hexagonal Ti5Ta (P-62m, no. 189) by r2SCAN+SOC → volume 17 Å³/atom
orthorhombic PbAu2SiS4 (I222, no. 23) by DFT-PBEsol (remark: doubtful: it relaxed to a cell whose proportions differ from the given one's by over 8%) → volume 23 Å³/atom
monoclinic NbSn3S3Se5 (Pm, no. 6) by rev-vdW-DF2 → volume 25 Å³/atom
hexagonal Pd2Si by PET-OMAD-S (machine-learned potential) → volume 14 Å³/atom [experiment: volume = 13.94 Å³/atom (diffraction)]